Within PET-OMat-S (machine-learned potential), NaLiTe (F-43m) is found to have an atomic volume of 28.4 A^3/atom. In the lab, NaLiTe (Pnma) shows a volume of 25.07 Å³/atom (diffraction). Ag2Au2SnPbO4 (C2) (under biaxial strain of -1% in the (001) plane) was studied in DFT (PBEsol), where its lowest zone-centre optic mode frequency (negative when imaginary) equals 25.41 1/cm. Within DFT (PBEsol), cubic perovskite BaMoO3 (uniaxial [001] strain of +1%) (remark: without LO-TO splitting) is found to have a maximum zone-center phonon frequency (no LO-TO splitting) of 564 1/cm. Within DFT (PBEsol), Ti3Nb2Zn (Cmmm) (remark: doubtful) is found to have a resistivity ρ at 300 K of 69.8 μΩ cm. Within DFT (r2SCAN), Mg3TiIr4 (P4/mmm) is found to have an atomic volume of 14.6 A^3/atom. Within PET-MAD-S 1.6 (machine-learned potential), sphalerite ZnSe (uniaxial [111] strain of -3%) is found to have an orientation-averaged phonon thermal conductivity at 300 K of 22.89 W/(m K), a lattice thermal conductivity κ⊥ (normal to c) at 300 K of 22.45 W/(m K), a lattice thermal conductivity κL along c at 300 K of 23.76 W/(m K) and an average κL at 300 K (isotopically pure) of 24.31 W/(m K). Experiment gives unstrained ZnSe (F-43m) a thermal conductivity of 0.19 W/(cm K) (300 K, lattice part) and a thermal conductivity of 18 W/(m K) (polycrystal, CVD). Within DFT (r2SCAN), Pb3P4 (P-43m) (remark: doubtful: two programs disagree under PBEsol) is found to have a Poisson's ratio (Voigt–Reuss–Hill average) of 0.255. Ti4InGa (C2/m) was studied in DFT (PBEsol), where its atomic volume equals 16.8 A^3/atom. AlSiCN (P3m1) (under biaxial strain of -1.2% in the (0001) plane) was studied in DFT (r2SCAN), where its elastic strain energy equals 5.374 meV/atom and its average in-plane stress (tensile positive) equals -7.058 GPa. Ta6WPt (I4/mmm) was studied in MACE-MPA-0 (machine-learned potential), where its heat of formation equals -0.19 eV per atom. Within BEEF-vdW, NaBrF2 (P63/mmc) (uniaxial [0001] strain of -1.5%) is found to have a computed bandgap energy of 1.66 eV. AlHfTaO6 (P42nm) was studied in r2SCAN+D3(BJ)-ATM, where its harmonic average of the effective mass of holes over crystal directions equals 1.958 m_0. Cs3RbSe2 (P-4m2) was studied in PET-MAD-S 1.6 (machine-learned potential), where its lowest zone-centre optic mode frequency (negative when imaginary) equals 39.88 1/cm. Within DFT (r2SCAN), Sc2Al2GeO8 (C2/m) (remark: doubtful: the cell and its end members may not have kept one structure) is found to have a mixing energy relative to Al4GeO8 and Sc4GeO8 in the C2/m structure of 71.89 meV/atom. Within DFT (r2SCAN), Nb5Fe (Cmmm) (on the lattice of V5Fe) (remark: without LO-TO splitting) is found to have a maximum zone-center phonon frequency (no LO-TO splitting) of 388 1/cm. SnGeTe2 (Pm) was studied in B1WC, where its atomic volume equals 29.0 A^3/atom. Hf2ZrAlC4 (Pmmm) was studied in SevenNet-l3i5 (machine-learned potential) (remark: without LO-TO splitting), where its maximum zone-center phonon frequency (no LO-TO splitting) equals 694 1/cm. Within r2SCAN+rVV10, Mo3S5Se (R3) is found to have a mass density of 5.104 g/cm3, an average nearest-neighbor distance of 2.351 Å, an a-axis lattice constant of 5.700 Å, a unit-cell parameter c of 18.28 Å and a mean distance between the molybdenum site and the 6 closest atoms of 2.458 Å. Y6AlGaN2 (Fm-3m) was studied in HISS, where its computed bandgap energy equals 0.00 eV. Within DFT (PBEsol), In3Ga2P2Sb3 (R3m) is found to have a G_VRH of 24.89 GPa, a Hill Young's modulus EH of 64.42 GPa, an elastic modulus C11 of 85.06 GPa, an elastic modulus C12 of 36.48 GPa, an elastic modulus C13 of 30.83 GPa and an elastic modulus C33 of 104.0 GPa. Ba4P2O (Cmce) (+1% biaxial (001) strain at constant perpendicular cell length) was studied in hybrid DFT (HSE06), where its computed bandgap energy equals 1.63 eV. Within hybrid DFT (HSE06), Zr4CN3 (Amm2) is found to have an average DOS within approximately ±0.2 eV of the Fermi level of 0.375 states/eV per atom. LiTiPdTl (F-43m) was studied in BEEF-vdW, where its elastic modulus C44 equals 63.23 GPa, its Poisson's ratio (Voigt–Reuss–Hill average) equals 0.325, its aggregate compressional wave velocity VP equals 3.975 km s⁻¹, its polycrystalline transverse sound velocity equals 2.023 km s⁻¹ and its Debye temperature (elastic) equals 262.8 K. Ti4Ir (I4/m) was studied in SOGGA, where its heat of formation equals -0.44 eV per atom.